Computed values

At the r2SCAN+rVV10 level, C₉H₈N₂O₆ in P1̄ shows an n-type DOS effective mass of 3.9 m₀, an effective conduction band density of states (300 K) of 1.9e+20 per cm³, an energy of the next conduction band above the lowest one of 0.11 eV, a valence-band hole effective mass of 7.8 m₀, a DOS effective mass m*_DOS (holes) of 6.5 m₀ and a Nv at 300 K of 4.2e+20 per cm³.
At the r2SCAN level, CaAg₂Ga in Pnma shows a ħω_p of 2.87 eV, a r.m.s. Fermi speed of 4.55 ×10⁵ m/s, a product of electrical resistivity ρ and carrier mean free path λ of 29.6 ×10⁻¹⁶ Ω m², an ωp,min of 2.09 eV, a maximum plasma energy ħω_p of 3.54 eV and a ρλ along the most favorable axis of 20.4 ×10⁻¹⁶ Ω m².
At the r2SCAN level, Mg₂ZnGa₃ in Fmmm shows a closest Zn–Ga contact distance of 2.48 angstrom and a closest Mg–Ga contact distance of 2.98 angstrom.
At the HSE06 level, Cs₂(OH)At in P2₁/m shows a calculated minimum vertical gap between the valence and conduction bands of 3.90 eV, a calculated Eg^SOC of 3.29 eV and a calculated minimum direct band gap with spin-orbit coupling of 3.29 eV.
At the r2SCAN level, CdZnTiO₄ in Cmcm shows a volume per atom of 12.8 Å^3/atom.
According to r2SCAN, Ba₂SrAu₃ in P3̄m1 has a per-atom electron population of the occupied Ba(5p) states of 6.0, a centroid of the occupied Ba 5p PDOS (EF = 0) of -14.18 eV, a per-atom electron population of the occupied Au(5d) states of 9.9 and a centroid of the occupied Au 5d PDOS (EF = 0) of -4.57 eV.
According to HSE06, K₆Be₈O₁₁ in P1̄ has a calculated band gap of 5.21 eV.
According to r2SCAN, BaCu₃P₃ in Pm3̄n has a G of 22.1 GPa, a Young's modulus of 61.1 GPa, a Poisson coefficient of 0.38, a density of 5.30 g cm⁻³, a bulk modulus B of 87.1 GPa and a universal anisotropy factor AU of 1.2.
At the r2SCAN level, MgAg₂Zn in Imm2 shows a Zn quadrupolar coupling constant CQ (absolute value) of 0.947 MHz and a frequency of the uppermost Zn NQR line of 0.284 MHz.
According to r2SCAN, W₂RuB₂ in Immm has a N(EF) of 0.36 per eV per atom.
At the r2SCAN+rVV10 level, BaSc₂Te₄ in Pnma shows a barycentre of the filled part of the Te 5p band referenced to the valence band edge Ev of -2.30 eV.
According to r2SCAN, RhS₂ in Pnma has a volume per atom of 16.7 Å^3/atom. Experimentally, RhS2 (Pa-3) has a volume of 14.40 Å³/atom (diffraction).
At the r2SCAN level, V₂Pd₄Pt₃ in C2/m shows a volume per atom of 14.6 Å^3/atom.
According to r2SCAN+rVV10, SnBr2 in P63/m has a mean Bader effective charge QB of Sn of 1.19 e and a mean Bader effective charge QB of Br of -0.60 e.
According to r2SCAN, Ti₃Ni₃PdAs₄ in Pm has a ħω_p of 0.96 eV, a r.m.s. Fermi speed of 1.64 ×10⁵ m/s, a product of electrical resistivity ρ and carrier mean free path λ of 93.7 ×10⁻¹⁶ Ω m², an ωp,min of 0.76 eV, a maximum plasma energy ħω_p of 1.06 eV and a ρλ along the most favorable axis of 72.2 ×10⁻¹⁶ Ω m².
According to r2SCAN, InGaSn₅ in P4/mmm has a hyperbolic window width of 0.00 eV and a mean imaginary dielectric constant ε₂ due to interband transitions at wavelengths of 800 to 2500 nm of 92.
According to r2SCAN, FrSb(AsO₄)₂ in P3̄ has a volume per atom of 17.5 Å^3/atom.
At the r2SCAN+rVV10 level, CsPbAcSe₃ in P2₁/m shows a per-atom electron population of the occupied Ac(5f) states of 0.5, a barycentre of the filled part of the Ac 5f band referenced to the valence band edge Ev of -2.10 eV, a per-atom electron population of the occupied Se(4p) states of 4.7 and a barycentre of the filled part of the Se 4p band referenced to the valence band edge Ev of -1.26 eV.
At the r2SCAN level, SrCo₄In₆ in Fmm2 shows a volume per atom of 20.6 Å^3/atom.
At the r2SCAN+U level, Mn₂VO₃(PO₄) in Cm shows a bulk/shear modulus ratio of 2.58, a longitudinal sound velocity of 6.10 km/s, a shear wave velocity of 3.09 km/s, an average sound velocity of 3.46 km/s, a TD of 449 K and a glass limit of κ_lat of 1.3 W/(m K).
At the r2SCAN + spin-orbit coupling level, Cs₂CdSnO₄ in I4̄ shows a spin-orbit-induced spin splitting in the valence band of 0.00 meV and a conduction band spin-splitting energy of 0.00 meV.
At the r2SCAN+U level, CuPtAsO₆ in C2/c shows a calculated band gap of the insulating spin channel of 2.81 eV.
According to r2SCAN, Y2Ru3 in Cmce has a volume per atom of 20.0 Å^3/atom.
According to r2SCAN, HfCuSn2 in P4/nmm has an interband ε2 at 3 eV of 21 and an interband ε2 at 5 eV of 10.
According to r2SCAN, tetragonal Nd₂MoO₆ in I4₁/acd has an n-type DOS effective mass of 5.2 m₀, an effective conduction band density of states (300 K) of 3e+20 per cm³, an energy of the next conduction band above the lowest one of 0.00 eV, a valence-band hole effective mass of 2.4 m₀, a DOS effective mass m*_DOS (holes) of 9.6 m₀ and a Nv at 300 K of 7.5e+20 per cm³.
At the HSE06 level, RbAs4O6F in P6/mmm shows a calculated band gap of 4.66 eV.
According to r2SCAN+U, Ba₂CeUO₆ in I4/m has a volume per atom of 17.4 Å^3/atom.
At the r2SCAN+U level, MgZn6Mn12O24 in P1 shows a Nv at 300 K of 1.6e+20 per cm³, a spacing between the uppermost valence band and the next one of like spin of 0.24 eV and a depth of the opposite-spin valence-band top below the VBM of 0.07 eV.
At the r2SCAN level, Pr₂Co₃Ge₅ in Ibam (remark: 4f moments left out) shows a volume dependence of the magnetic moment, ∂ln m/∂ln V of 2.91 and a bulk modulus B of 113 GPa.
According to r2SCAN+rVV10, BiHgN in P-1 has a mean Bader effective charge QB of Bi of 0.14 e, a mean Bader effective charge QB of Hg of -0.11 e and a mean Bader effective charge QB of N of -0.03 e.
According to r2SCAN+rVV10, Ba₂Au₄SnSb₃ in P4̄m2 has a reflection dip wavelength λ_dip of 690 nm and a reflectivity at the dip wavelength of 46 %.
According to r2SCAN, Ca8Ir2In in C2 has a N(EF) of 0.59 per eV per atom.